Calculated properties

We ran r²SCAN on orthorhombic ordered Hf0.25Ti0.75O2 (space group C222) and found that its density is 5.17 g/cm³, its energy above competing phases is 26 meV/atom and its cohesive energy is 7.01 eV/atom. We ran r²SCAN on triclinic Hf2Ba5S11 (space group P-1) and found that its formation energy is -1.99 eV/atom. When triclinic Bi24O37 (space group P1) is calculated with r²SCAN, the computed band gap is 1.53 eV. When tetragonal Ga10Pt2Ni3 (space group I4/mmm) is calculated with r²SCAN, the volume is 15.9 Å³/atom. We ran HSE06+D3 on BP (space group R3m) and found that its volume is 11.3 Å³/atom. Experimentally, BP (F-43m) has a volume of 11.68 Å³/atom (diffraction). When orthorhombic Sn5Ir5Os3Ta8Li3Ge3 (space group Pmm2) is calculated with r²SCAN, the density is 13.51 g/cm³, the energy above competing phases is 19 meV/atom and the cohesive energy is 6.30 eV/atom. When tetragonal NiSrBN (space group P4/nmm) is calculated with r²SCAN, the volume is 13.2 Å³/atom. We ran r2SCAN+rVV10 on the orthorhombic SnBa3Si3Se(211) surface (space group Pnma) and found that its ionization potential is 3.39 eV. When rhombohedral NiCu3Te8 (space group R-3) is calculated with r²SCAN, the computed band gap is 0.00 eV. We ran r²SCAN on cubic GdNaRb2H6 (space group Fm-3m) and found that its bulk modulus is 19 GPa. We ran r²SCAN on CsNbF6 (space group R-3) and found that its formation energy is -3.43 eV/atom. We ran r2SCAN+rVV10 on Na17CaMg18IrBi17 (space group P4mm) and found that its bulk modulus is 29 GPa. When rhombohedral CuLuO2 (space group R-3m) is calculated with HSE06, the computed least direct gap is 4.08 eV and the computed band gap with spin-orbit coupling is 3.87 eV. We ran r²SCAN on the (0001) surface of Cu2MnTi3Se8 (space group R-3m) (remark: on (0001), next to Mn) and found that its barrier to splitting adsorbed NH3 in r2SCAN is 2.25 eV, its barrier to splitting gaseous NH3 in r2SCAN is 1.01 eV, its energy of NH3's fragments side by side in r2SCAN is 0.63 eV and its transition-state energy for splitting NH3 in r2SCAN is 1.01 eV. When orthorhombic YTe3 (yttrium tritelluride) (space group Cmcm) is calculated with r2SCAN+rVV10, the magnetic moment is 0.00 μB/atom. We ran r²SCAN on monoclinic Ni2Cs3Se4 (space group P21/m) and found that its volume is 33.7 Å³/atom. When RbLa4As2Te3 (space group R3m) is calculated with r²SCAN, the density is 5.60 g/cm³, the energy above competing phases is 38 meV/atom, the cohesive energy is 4.71 eV/atom and the states at Fermi level is 0.23 per eV per atom. We ran BEEF-vdW on an interstitial H atom in tetragonal Ga2ZnTi (space group P4/mmm) and found that its change of the cell's net moment with one H atom added is 0.00 μB. When the monoclinic TaBiBa2O6(11-2) surface (space group C2/m) is calculated with r²SCAN, the ionization potential is 5.62 eV. When orthorhombic Pd2Se (space group Pnma) is calculated with r²SCAN, the formation energy is -0.18 eV/atom. We ran r2SCAN+rVV10 on the (10-17) surface of SrPbS2 (space group R-3m) and found that its surface energy is 0.51 J/m2. When trigonal Cd(OH)Cl (cadmium chloride hydroxide) (space group P-3m1) is calculated with r2SCAN+rVV10, averaged at 300 K, the mean hole mass is 2.09 mₑ. When the (11-26) surface of Ti4Fe3Co (space group R-3m) is calculated with r²SCAN, the surface energy is 2.68 J/m2. When monoclinic Lu2SCl4 (space group C2/c) is calculated with r²SCAN, the formation energy is -2.49 eV/atom.